Calculated properties

compound; symmetry; case; experiment; theory; remark; result
Ga3Al3P4As2; Cm; neutral antisite P on the Al sublattice (next to 1 As and 3 P), 36-atom cell; -; DD-r²SCANH; -; "theoretical largest E_g near the Fermi energy 0.890 eV; theoretical E_LUMO − E_HOMO 0.890 eV"
cotunnite HfO2; -; -; HfO2 (amorphous): band gap 5.7 eV (electron energy loss spectroscopy); PBE0; -; "theoretical largest E_g near the Fermi energy 5.764 eV; theoretical E_LUMO − E_HOMO 5.764 eV"
Cu2CrGaO4; C2/m; Co-on-Cu substitution, 1 in 8; CuGa0.5Cr0.5O2 (alloy, rhombohedral delafossite, R-3m): band gap 2.86 eV (film, 10 K, UV-Vis transmittance); DFT-r2SCAN; -; "theoretical largest E_g near the Fermi energy 0.771 eV; theoretical E_LUMO − E_HOMO 0.771 eV"
LaYCu2O2Te2; P4mm; neutral vacant O site, 32-atom cell; -; DFT-HSE06; -; "theoretical largest E_g near the Fermi energy 1.062 eV; theoretical E_LUMO − E_HOMO 1.062 eV"
Mg2Cd2Se3Te; R3m; -; -; DFT-HSE06; -; "theoretical largest E_g near the Fermi energy 1.403 eV; theoretical E_LUMO − E_HOMO 1.403 eV"
HgZnS2; R3m; -; -; evGW0@r²SCAN; -; "theoretical largest E_g near the Fermi energy 1.040 eV; theoretical E_LUMO − E_HOMO 1.040 eV"
LiCd2AlSe4; I-4; neutral vacant Al site, 40-atom cell; -; DFT-HSE06; doubtful: the run may have ended in a false, metastable or unconverged electronic or spin state; "theoretical largest E_g near the Fermi energy 1.175 eV; theoretical E_LUMO − E_HOMO 0.000 eV; largest atomic spin magnetic moment 0.221 Bohr magnetons"
In4Te2SeS; R3m; P substituting for Te (site 2 of 2), 1 in 8; -; r²SCAN+D3(BJ); -; "theoretical largest E_g near the Fermi energy 0.386 eV; theoretical E_LUMO − E_HOMO 0.000 eV"
KEuPdO3; C2/m; -; -; PBE0-1/3; -; "theoretical largest E_g near the Fermi energy 4.049 eV; theoretical E_LUMO − E_HOMO 4.049 eV; largest atomic spin magnetic moment 5.965 Bohr magnetons"
In2S3; Pbam; Br substituting for S (site 2 of 3), 1 in 24; undoped In2S3 (β, I41/amd): band gap 2.0 eV; HSE06+D3(BJ); -; "theoretical largest E_g near the Fermi energy 1.994 eV; theoretical E_LUMO − E_HOMO 0.000 eV"
MnGa2O4; I-4; neutral vacant Ga site (site 1 of 2), 35-atom cell; -; mBEEF; -; "theoretical largest E_g near the Fermi energy 0.799 eV; theoretical E_LUMO − E_HOMO 0.000 eV"
SnGe4S2Te3; Cm; O-on-S substitution (3-fold site), 1 in 6; -; HSEsol; doubtful: the cells may differ in a second way, such as a distortion that only some of them made, so their differences needn't come from the stated change; "theoretical largest E_g near the Fermi energy 1.068 eV; theoretical E_LUMO − E_HOMO 1.068 eV"
MgPb3SnS5; Cm; neutral Mg self-interstitial, 30-atom cell; -; DFT-HSE06; -; "theoretical largest E_g near the Fermi energy 0.940 eV; theoretical E_LUMO − E_HOMO 0.940 eV"
Hg3Zn2Te5; Cm; -; -; DFT-r2SCAN; -; "theoretical largest E_g near the Fermi energy 0.246 eV; theoretical E_LUMO − E_HOMO 0.246 eV"
Cd4SiSe6; Cc; -; band gap 1.95 eV (monoclinic); DFT-HSE06; -; "theoretical largest E_g near the Fermi energy 1.797 eV; theoretical E_LUMO − E_HOMO 1.797 eV"
BaI2O6; C2/c; N-on-O substitution (site 3 of 3), 1 in 24; -; DFT-HSE06; -; "theoretical largest E_g near the Fermi energy 2.496 eV; theoretical E_LUMO − E_HOMO 2.496 eV; net spin magnetisation per cell 1 Bohr magnetons; largest atomic spin magnetic moment 0.688 Bohr magnetons"